PBE+D3(BJ) run on InGa2AsSb2 [P3m1], (11-20) surface, 4.3 Å film (remark: doubtful: it includes the strain energy of another functional's geometry) finished: E_surf = 0.55 J/m2
DFT (PBE) run on rock-salt NbC [Fm-3m] finished: volume per atom = 11.4 Å3/atom; vs experimental value: volume 11.16 Å³/atom (diffraction)
DFT (PBE) run on stannite-type SnMnCu2S4, bromine on the sulfur site (BrS), 6.25% Br finished: a = 5.558 Å, length of lattice vector c = 10.96 Å, average nearest-neighbor distance at the 4-coordinate dopant site = 2.784 Å, atomic volume change ΔΩ/Ω0 = 2.352 %
PBE+D3(BJ) run on ScAsSe2Te [R3m] (remark: doubtful: the gap is so narrow that the bands may be inverted) finished: conduction-band effective mass = 0.58 m0
SevenNet-l3i5 (machine-learned potential) run on Ga2Ge2O7 [C2/c] finished: volume per atom = 12.6 Å3/atom
PBE+D3(BJ) run on 1T-SnSe2 [P-3m1], sheet, 2 layers finished: energy of cleavage = 0.37 J/m2
DFT (PBEsol) run on ordered Ge0.75Sn0.25 [P21/m] finished: theoretical E_gap = 0.00 eV
r2SCAN meta-GGA run on NbTaCN [Pmm2], neutral vacancy on the nitrogen sublattice (VN), 32-atom cell finished: average outward displacement of the defect's nearest neighbors = 0.034 Å, greatest distance moved by any host atom = 0.040 Å